## Ag2LiScF6 (Fm-3m), under 6 GPa
HSE03 results
calculated VBM–CBM gap: 4.00 eV

## Hf3TiSSe7, nanosheet, both in-plane lattice constants changed by +2%
LDA results
VBM depth below vacuum: 5.78 eV

## HfZrO4 (I41/a)
MACE-MPA-0+D3(BJ) (machine-learned potential) results
total-energy difference E − E_Pmmn: -0.48 meV/atom

## Sn2SSe (P4/mmm), under uniaxial strain of -1.6% in the [100] direction
PBEsol results
frequency of the lowest Γ-point optical mode (negative values denote imaginary frequencies): -60.31 cm⁻¹

## TiNbC2 (P4/mmm), under biaxial strain of +3% in the (001) plane
PBEsol results
ε⊥ (normal to the (001) plane): -1.161 %

## CdSnMgO3 (Pmm2)
r2SCAN results
mean atomic volume: 17.3 Å^3/atom

## GaAlAsSb (I212121)
r2SCAN results
mean atomic volume: 25.8 Å^3/atom

## HfAgGe (I4/mmm)
PET-MAD-S 1.6 (machine-learned potential) results
GH: 55.88 GPa
E_VRH: 146.4 GPa
elastic tensor component C11: 198.8 GPa
elastic tensor component C12: 135.1 GPa
elastic tensor component C13: 74.41 GPa
elastic tensor component C33: 199.2 GPa

## Hf2Ti2CN3 (R-3m)
PET-MAD-S 1.6 (machine-learned potential) results
frequency of the lowest Γ-point optical mode (negative values denote imaginary frequencies): 111.4 cm⁻¹

## Hf2Zr3O10 (I4/mmm), +3.6% biaxial strain parallel to (001), zero out-of-plane strain
PW91 results
calculated smallest direct gap: 2.915 eV

## WMoCo6 (P-6m2), +3% [11-20] uniaxial strain, lateral dimensions fixed
EAM (force field) results
strain-induced change in total energy: -45.56 meV/atom
uniaxial stress σ (positive in tension): -4.016 GPa

## HgZnOSe (P3m1)
MS2 results
density of states within about 0.2 eV of the Fermi energy: 0.303 states/eV per atom
average electron speed at the Fermi level: 2.873 10⁵ m/s

## Pb3HfZr2O9 (Cmmm)
PBE results
E_f: -2.49 eV/atom

## SnSb2Te4, nanosheet, both in-plane lattice constants changed by +3%
PBE results
strain-induced change in total energy: 12.29 meV/atom
mean in-plane 2D stress (positive = tensile): 2.616 N/m

## PbFe2O4 (Cc), shear strain of +1.5% between the [010] and [001] directions
CHGNet 0.3.0 (machine-learned potential) results
strain-induced change in total energy: 0.151 meV/atom
τ: 0.177 GPa

## InTaO4 (Cmmm), +2% biaxial strain in the (100) plane
PET-MAD-S 1.6 (machine-learned potential) results
strain-induced change in total energy: 13.23 meV/atom
average in-plane stress (tensile positive): 8.213 GPa

## Pb2SiGe3 (Cm), under uniaxial strain of +2.4% in the [001] direction
PBEsol results
a: 14.17 Å
lattice constant b: 4.228 Å
c-axis lattice parameter: 6.224 Å
calculated density: 6.541 g/cm³
mean distance to the closest neighbouring atom: 2.531 Å
shortest Ge nearest-neighbour distance: 2.415 Å

## rock-salt TaC
LDA results
density of states within about 0.2 eV of the Fermi energy: 0.308 states/eV per atom
average electron speed at the Fermi level: 9.666 10⁵ m/s
GH: 239.8 GPa
E_VRH: 588.7 GPa
elastic tensor component C11: 812.8 GPa
elastic tensor component C12: 134.1 GPa
measured: shear modulus = 216 GPa (room-temperature experiment of Brown et al. 1966), Young's modulus = 560 GPa, C11 = 550 GPa (B1, single crystal, neutron data), C12 = 150 GPa (B1, single crystal, neutron data)

## MoRuN (I-4m2)
PBE results
density of states within about 0.2 eV of the Fermi energy: 0.818 states/eV per atom

## NbWCo4 (F-43m)
PBEsol results
E_f: -0.10 eV/atom

## CsRbMnCl4 (I4mm), spins alternating (001) planes
PBE0 results
calculated VBM–CBM gap: 5.21 eV

## pyrite-type OsS2 (Pa-3)
PBEsol results
E_f: -0.51 eV/atom
measured: formation enthalpy = -147 kJ/mol

## SrPd2As2 (P4/nmm)
SevenNet-l3i5 (machine-learned potential) results
E_f: -0.79 eV/atom

## AuGaTe2 (P-3m1)
PBEsol results
mean atomic volume: 24.1 Å^3/atom